Calculated properties

At the DFT (r2SCAN) level, HfLi₃O₅Sc [Cm] shows a net magnetic moment μ of 0.00 μB per atom.
At the DFT (r2SCAN) level, Al₅N₉Sn₇Ti₁₈ [Amm2] shows a net magnetic moment μ of 0.00 μB per atom.
At the DFT (r2SCAN) level, CrN₂Ta [P6₃/mmc] shows a cell volume per atom of 9.8 Å^3/atom.
According to r²SCAN+U, AlCrNi₄O₂₅Ti₉ [P2₁] (remark: the magnetic order is undecided) has a maximum local magnetic moment of 2.39 Bohr magnetons, a volume magnetization μ_0M of 0.00 T and a lowest energy among non-FM spin configurations, referenced to FM of -2 meV per magnetic atom.
According to r²SCAN+rVV10, Ga₅InS₂Se₄ [Cm] has a cell volume per atom of 24.5 Å^3/atom.
According to hybrid DFT (HSE06), Cu2CdIn2Se5 [Cm] has a calculated energy gap of 0.60 eV.
According to DFT (r2SCAN), MgPt₂ [Fd3̄m] has a G of 57 GPa and an E of 154 GPa.
At the hybrid DFT (HSE06) level, AlLaMnO₆Sr [P4/nmm] shows a calculated energy gap of 3.18 eV.
At the r²SCAN+rVV10 level, PtSbSr [P6̄m2] shows an incompressibility of 70 GPa.
According to r²SCAN+rVV10, As₆GeOsRe₂ [I4/mmm] has a ρ_calc of 10.73 g/cm3, an E_hull (compound itself excluded from the hull) of 149 meV atom⁻¹, a cohesive energy of the solid of 4.70 eV/atom and a density of states at the Fermi level of 0.40 per eV per atom.
According to DFT (r2SCAN), low-temperature monoclinic barium bismuthate [P2₁/c] has an E_f of -2.00 eV/atom.
According to DFT (r2SCAN), V_Ag⁰ in Ag₃Ge₄P₆Sn [I4̄2m] (Ag-rich regime) has a defect formation energy of 1.15 eV.
According to DFT (r2SCAN), LuRu₄ScWZr(112̄0) [R3m] has an E_vac − E_F of 4.11 eV.
According to DFT (r2SCAN), CoNi₂(021) [Cmcm] has a surface energy per unit area of 2.41 J/m².
According to DFT (r2SCAN), Ba15V32Sb2O83(SeO3)15 [Pm] has an E_f of -2.30 eV/atom.
According to DFT (PBEsol), ThPt3 [P63/mmc] has a cell volume per atom of 18.3 Å^3/atom.
According to DFT (r2SCAN), Fe₅GeY [P4/nmm] has an incompressibility of 117 GPa.
According to hybrid DFT (HSE06), BiCs₃O₃ [P2₁3] has a calculated min. direct gap of 4.32 eV and a calculated band gap in the presence of spin-orbit coupling of 4.22 eV.
At the DFT (r2SCAN) level, Au₅Zn [Cmmm] shows a calculated energy gap of 0.00 eV.
At the DFT (r2SCAN) level, As₇BiGa₈(111) [F4̄3m] (remark: may be polar) shows a surface energy per unit area of 0.89 J/m².
According to r²SCAN+rVV10, the (010) surface of ZnInSbTe [Pmn21] has a surface energy per unit area of 0.41 J/m².
According to r²SCAN, harmonic, sodium bismuth sulfide [I4₁/amd] has a r2SCAN frequency of the lowest optical mode at Γ (negative values denote imaginary frequencies) of -99 cm-1, a frequency of the top phonon branch at Γ at the r2SCAN level, ignoring LO-TO splitting of 226 cm-1, a min. cell-doubling phonon freq. (r2SCAN, imaginary as negative) of -96 cm-1, a largest imaginary phonon frequency (r2SCAN, given as negative, 0 if none) of -99 cm-1 and a maximum phonon frequency (r2SCAN) of 286 cm-1.
According to DFT (r2SCAN), SmPtAl [Pnma] (remark: 4f moments left out) has a net magnetic moment μ of 0.00 μB per atom.
According to hybrid DFT (HSE06), HfO₈Te₃ [Ia3̄] has a calculated energy gap of 5.26 eV.
At the DFT (r2SCAN) level, F₅H₂O₇Y₇ [R3] shows an E_f of -3.70 eV/atom.
At the DFT (r2SCAN) level, ThMo6Se8 [R-3] shows an E_f of -0.86 eV/atom.
According to DFT (r2SCAN), Li₂Mo₂O₈Zn [R3] has an incompressibility of 22 GPa.
At the HSE06 without dispersion (on r²SCAN+rVV10's structures) level, HO₂Tl [R3m] (scheme: MBD-FI, parts: layers) shows a HSE06 interlayer binding energy without van der Waals correction of 42.3 meV/Å^2.
According to DFT (r2SCAN), RbSc₂Te₂Th [P4/mmm] has a cell volume per atom of 29.5 Å^3/atom.
According to DFT (r2SCAN), Ga₆La [Cmcm] has a ρ_calc of 6.48 g/cm3, an E_hull (compound itself excluded from the hull) of -21 meV atom⁻¹, a cohesive energy of the solid of 3.42 eV/atom and a density of states at the Fermi level of 0.14 per eV per atom.
Experimentally, CuGaS2 (I-42d) has a band gap of 2.5 eV (10 K, free-exciton photoluminescence). At the hybrid DFT (HSE06) level, CuAu-type copper gallium sulfide shows a calculated energy gap of 1.79 eV.
At the r²SCAN+rVV10 level, H₄I₅In₄N [P4̄] shows a cell volume per atom of 26.4 Å^3/atom.